According to r²SCAN+rVV10, Rb₃PbPu₃Se₈ (R-3m) has a V/N of 32.9 Å³ per atom. According to r²SCAN, manganese disulfide (P2₁/c) has a V/N of 13.5 Å³ per atom. Measurements on MnS2 (Pa-3) find a volume of 18.76 Å³/atom (diffraction). According to r²SCAN+rVV10, Cs2YNpS4 (P2/m) has a V/N of 29.5 Å³ per atom. According to r²SCAN, Y₅Au₄Al (P4/mmm) has a V/N of 23.2 Å³ per atom. According to r²SCAN, RhPdGa₂ (P4/mmm) has a V/N of 14.1 Å³ per atom. According to r²SCAN+rVV10, PbAc₃Te₂ (Immm) has a V/N of 38.6 Å³ per atom. According to r²SCAN+U, CaEuV₂O₆ (Pmn2₁) has a V/N of 11.1 Å³ per atom. According to r²SCAN, SmIrSi3 (I4mm) has a V/N of 17.4 Å³ per atom.